## corundum-type vanadium sesquioxide
SCAN results
enthalpy of formation: -2.71 eV/atom
measured: formation enthalpy -1218.8 kJ/mol (hexagonal, 298 K)

## Al1 Ge1 Na1 (space group P4/nmm)
r2SCAN results
enthalpy of formation: -0.26 eV/atom

## hP12-tungsten diboride (space group P63/mmc)
r2SCAN results
enthalpy of formation: -0.33 eV/atom

## Bi1 Ge1 Rb1 S4 (space group P21/c)
vdW-DF3-opt2 results
enthalpy of formation: -0.69 eV/atom

## Co2 Si1 Ti1 (space group Fm-3m)
PBEsol results
enthalpy of formation: -0.73 eV/atom
measured: formation enthalpy -245 kJ/mol (give or take 0.018, at 298 K, by direct synthesis calorimetry)

## BaHgSe2 (space group Pmc21)
optB88-vdW results
enthalpy of formation: -1.21 eV/atom

## alpha-rhodium(III) oxide
B3LYP results
enthalpy of formation: -0.99 eV/atom
measured: Rh2O3 (phase not stated): formation enthalpy -383 kJ/mol (298 K)

## spinel-type potassium tetracyanomercurate
PBE results
enthalpy of formation: 0.04 eV/atom
measured: formation enthalpy -32.2 kJ/mol

## cerium tetraboride (space group P4/mbm)
revTPSS results
enthalpy of formation: -0.66 eV/atom

## zincospiroffite (Zn2Te3O8)
HSE06 results
enthalpy of formation: -1.17 eV/atom
measured: formation enthalpy -1722 kJ/mol (powder, 298.15 K, acid-solution calorimetry in 5 N HCl)

## indium(III) bromide (space group C2/m)
r2SCAN results
enthalpy of formation: -1.02 eV/atom
measured: formation enthalpy -97.2 kcal/mol (298 K)

## orthorhombic perovskite samarium scandate
rVV10 results
enthalpy of formation: -3.73 eV/atom

## K3YF6 (space group P21/c)
r2SCAN+D4 results
enthalpy of formation: -3.60 eV/atom

## fluorite-type cobalt disilicide (space group Fm-3m)
r2SCAN0 results
enthalpy of formation: -0.18 eV/atom
measured: formation enthalpy -24.6 kcal/mol, or -0.356 eV/atom (298 K)

## AlB2-type thorium disilicide
PBE results
enthalpy of formation: -0.62 eV/atom
measured: formation enthalpy -174.1 kJ/mol (hexagonal, 298 K)

## spinel silver molybdate
r2SCAN+D3 results
remark: D3 may have made this false
enthalpy of formation: -1.31 eV/atom
measured: formation enthalpy -200.5 kcal/mol (298 K)